First-principles data

| formula | space group | system | measured | theory | remark | result |
|---|---|---|---|---|---|---|
| ordered Si0.75Ge0.25 | C2/m | - | - | GFN1-xTB (tight binding) | - | frequency of the lowest Γ-point optical mode (negative values denote imaginary frequencies) 72.68 cm-1 |
| Ru4Al3Sn | Pmmm | - | - | r2SCAN | - | formation energy -0.5 eV per atom |
| ordered Ag2AuTa0.5Nb0.5Se1.5S2.5 | Pm | - | - | PBEsol | - | formation energy -0.4 eV per atom |
| BaAuCdGe2 | I-4m2 | - | - | PBEsol | - | ρλ figure of merit for basal-plane transport 20.17 10⁻¹⁶ Ω m²; ρ_0λ along c 18.81 10⁻¹⁶ Ω m²; ν (Hill average) 0.285; v_L (polycrystal) 3.578 km s⁻¹; v_t (polycrystal) 1.961 km s⁻¹; Debye temperature Θ_D from the average sound velocity 229.3 K |
| Ru | Cmcm | - | Ru (P63/mmc): band gap 0 eV (a metal, no gap) | HSEsol+SOC | - | computed band gap E_g 0.0 eV |
| InSiS3 | C2/m | - | - | MACE-MPA-0+D3(BJ) (machine-learned potential) | - | formation energy -0.6 eV per atom |
| RhPt3 | Pm-3m | - | - | optB86b-vdW | - | frequency of the lowest Γ-point optical mode (negative values denote imaginary frequencies) 127.2 cm-1 |
| tin tetrabromide (SnBr4) | P-43m | in the unit cell of SnCl4 | - | r²SCAN+D3(BJ) | - | computed band gap E_g 1.7 eV |
| Ga3PAs2 | Pmm2 | - | - | r2SCAN | - | atomic volume 22 Å³ per atom |
| BiZn3I3 | Pm | - | - | HSE06 | - | atomic volume 37 Å³ per atom |
| Sc2InLaTe2 | P4mm | - | - | AM05 | - | atomic volume 27 Å³ per atom |
| Si3GeS8 | P1 | - | - | HSE06+D3(BJ) | - | effective mass of electrons 0.82 m_0 |
| RhRu | Pmma | - | - | r²SCAN+rVV10 | - | atomic volume 14 Å³ per atom |
| CoLa | R-3m | - | - | PBEsol | - | formation energy -0.1 eV per atom |
| CuRh2Nb | P4/mmm | - | - | LDA | without LO-TO splitting | maximum zone-center phonon frequency (no LO-TO splitting) 242 cm-1 |
| CuCa2O2I | R-3m | - | - | PBEsol | - | computed minimum direct band gap 2.633 eV |